DFT results

TiCsF3 (space group Pm-3m) by PBEsol -> volume 15.5 Å³ per atom
SiGe (space group P3m1), -1% uniaxial strain along [1-100] by LDA -> volume 20.7 Å³ per atom
Pt (space group Fm-3m) by r2SCAN -> volume 15.4 Å³ per atom [measured: volume = 15.08 Å³/atom (diffraction)]
ScLuAl2O6 (space group P21/c) by SevenNet-l3i5 (machine-learned potential) -> volume 11.3 Å³ per atom
Co2OS (space group P-6m2) by PET-OMat-S (machine-learned potential) -> volume 12.6 Å³ per atom
Zr2GeSiO8 (space group P3m1) by PBEsol -> volume 23.8 Å³ per atom
Ni2RuCoGe4 (space group Pm), +2.4% uniaxial strain along [010] by PBEsol -> volume 13.5 Å³ per atom
SnRbCsI6 (space group F-43m) by PBE -> volume 47.4 Å³ per atom
Mg3Pb5S7Se (space group R3m) by r2SCAN -> volume 23.5 Å³ per atom
VCrP2 (space group P-3m1) by PET-OMat-S (machine-learned potential) -> volume 12.8 Å³ per atom
Ni8PdPtFe2 (space group Pm), -4.5% uniaxial strain along [001] by SevenNet-l3i5 (machine-learned potential) -> volume 11.6 Å³ per atom
Janus SnSSe (space group P3m1) by r2SCAN+rVV10 -> volume 24.7 Å³ per atom
CrZrN2 (space group R-3m) by MACE-MPA-0 (machine-learned potential) -> volume 10.3 Å³ per atom
rock-salt TiC (space group Fm-3m) by AM05 -> volume 9.9 Å³ per atom [measured: volume = 10.13 Å³/atom (diffraction)]
GaInP2 (space group Aem2) by PET-OMAD-S+D3(BJ) (machine-learned potential) -> volume 22.0 Å³ per atom
Zn2SeTe (space group R3m), +0.5% biaxial strain in the (0001) plane by PBEsol -> volume 25.3 Å³ per atom
NiCoRu (space group I4mm) by PBE -> volume 11.9 Å³ per atom
V2N (space group I41/amd) by PBEsol -> volume 10.4 Å³ per atom
AlBNSb (space group R3m) by PBEsol -> volume 14.4 Å³ per atom
AlGa3N4 (space group Pm) by GFN1-xTB (tight binding) -> volume 12.8 Å³ per atom
AlGa2As3 (space group I-4m2) by SevenNet-0 (machine-learned potential) -> volume 23.7 Å³ per atom
BiRuTi2O6 (space group R3), at 5 GPa by PBEsol -> volume 11.0 Å³ per atom
Mo2S2SeTe (space group P3m1), -2% uniaxial strain along [11-20] by PBE+D3(BJ) -> volume 19.1 Å³ per atom
AuInV4Se8 (space group F-43m) by PBEsol -> volume 21.6 Å³ per atom
WMoO6 (space group Fm-3m) by PET-MAD-S 1.6 (machine-learned potential) -> volume 13.6 Å³ per atom
Ge2C (space group P3m1) by r2SCAN -> volume 15.1 Å³ per atom
Ni2PAs (space group C2/m), at 4 GPa by PBEsol -> volume 12.7 Å³ per atom
CdHgZn3S5 (space group R3m) by PBEsol -> volume 21.5 Å³ per atom
RbBr2F (space group P4/mmm) by PBEsol -> volume 29.3 Å³ per atom
Sc3GaO6 (space group R3) by MACE-MPA-0 (machine-learned potential) -> volume 11.5 Å³ per atom
Sn2Ni3Au2 (space group Cm) by PBE -> volume 17.0 Å³ per atom
Zr2Nb3CN4 (space group Immm) by PBE -> volume 11.5 Å³ per atom